Computed values

With HSE06, we obtain for Al2S2Se (Immm) a theoretical band gap of 1.73 eV.

Calculations on Pt2Rh3Au4 (Fmm2) with WC yield a theoretical band gap of 0.00 eV.

With HSE06, we obtain for BaPbBO3Br (P3) ((0001) plane strained biaxially by +2.4%, remaining dimensions unchanged) a theoretical band gap of 5.17 eV.

With mTASK, we obtain for Ba2Zn2Sb2O (P63/mmc) a theoretical band gap of 1.49 eV.

Calculations on rhombohedral nickel carbide with rev-vdW-DF2 yield a theoretical band gap of 0.00 eV.

Calculations on Cs2H2FBr3 (Fmm2) (same cell size and shape as Cs2H2FCl3) with vdW-DF3-opt2 yield a theoretical band gap of 3.92 eV.

With PBEsol, we obtain for La2Ir2Au (Immm) a theoretical band gap of 0.00 eV.

Calculations on SiGe3S4Se4 (P1) with r2SCAN yield a theoretical band gap of 2.32 eV.

With HISS, we obtain for Cd4SSe2Te (R3m) ((10-10) plane strained biaxially by +2%, remaining dimensions unchanged) a theoretical band gap of 1.01 eV.

Calculations on 3R-MoSe2 (R3m) with B1WC yield a theoretical band gap of 1.57 eV. When MoSe2 (3-layer polytype, R3m) is measured, the optical gap is 1.51 eV (nanostructure, 2 layers, photoluminescence).

With LDA, we obtain for SnCl3Br (Pmn21) a theoretical band gap of 2.89 eV.

Calculations on ordered BeS0.5Se0.5 (I-42d) (external pressure of 16 GPa) with HISS yield a theoretical band gap of 3.81 eV.

With LDA (VWN), we obtain for dinickel germanide (Pmmn) a theoretical band gap of 0.00 eV.

Calculations on HgZn2SSe2 (Imm2) with GW (G0W0 from r2SCAN) yield a theoretical band gap of 1.32 eV.

With r2SCAN, we obtain for TaAuCuZn (F-43m) (same cell size and shape as HfAuCuZn) a theoretical band gap of 0.00 eV.

Calculations on CoCu2SiSe4 (I-42m) with PBEsol (remark: not the ground state) yield a theoretical band gap of 0.00 eV.